Calculated properties

rhombohedral BiFeO3 (R3c) by DSH -> calculated minimum vertical band gap 4.522 eV, largest single-site spin moment (m_max) 4.334 Bohr magnetons [lab value: ordered moment 4.11 μB (rhombohedrally distorted perovskite, single crystal, for Fe)]
Cs4CdHgBr2 (Amm2) by PET-MAD-S 1.6 (machine-learned potential) -> V/N 51.0 Å³ per atom
Bi2ZrO5 (Cmc21) by r2SCAN meta-GGA -> softest optical mode frequency at q = 0 (negative if unstable) 49.54 cm⁻¹
rhombohedral BaPdNiGa (#160) by HSE06 hybrid DFT -> formation energy per atom -0.55 eV/atom